Computed values

Calculations on Li5AgCu4 (Cmmm, orthorhombic) with r2SCAN meta-GGA yield an average volume per atom of 14 Å³ per atom.
With SevenNet-l3i5 (machine-learned potential), we obtain for Cr3B4 (Immm, orthorhombic) an average volume per atom of 8 Å³ per atom. Experiment gives it a volume of 8.20 Å³/atom (diffraction).
Calculations on CdPbSeTe (P3m1, trigonal) (at 1.5 GPa) with r2SCAN+D3(BJ) yield an average volume per atom of 32 Å³ per atom.
With HSE06 hybrid DFT, we obtain for Ca2La4Pb2ON (I4/mmm, tetragonal) an average volume per atom of 26 Å³ per atom.
With vdW-DF2, we obtain for SrHOBr (P63mc, hexagonal) an average volume per atom of 22 Å³ per atom.
With OFR2, we obtain for YCoAl5 (P4/mmm, tetragonal) (+3% uniaxial strain along [100]) an average volume per atom of 17 Å³ per atom.
With PET-MAD-S 1.6 (machine-learned potential), we obtain for VPdAl2 (P4/mmm, tetragonal) an average volume per atom of 14 Å³ per atom.
With rev-vdW-DF2, we obtain for Zn2AsBr (I-42d, tetragonal) an average volume per atom of 25 Å³ per atom.
With DFT (PBEsol), we obtain for stannite Cu2CdGeTe4 an average volume per atom of 28 Å³ per atom.
With HSE12s+SOC, we obtain for Y6N3S2O (C2/m, monoclinic) an average volume per atom of 16 Å³ per atom.
With vdW-DF2, we obtain for IrPd (R-3m) an average volume per atom of 16 Å³ per atom.
Calculations on TaRhCo (P63/mmc) (+3% biaxial strain in the (0001) plane) with MACE-MPA-0 (machine-learned potential) yield an average volume per atom of 15 Å³ per atom.
Calculations on LuFeNO (P4/mmm, tetragonal) with DFT (PBEsol) yield an average volume per atom of 11 Å³ per atom.
Calculations on ZrMo2C (P63/mmc, hexagonal) with HSE12s+SOC yield an average volume per atom of 15 Å³ per atom.
With DFT-LDA, we obtain for MgThI2Br4 (C2/m, monoclinic) an average volume per atom of 35 Å³ per atom.
With r2SCAN meta-GGA, we obtain for CsInBr3 (Fm-3m) an average volume per atom of 38 Å³ per atom.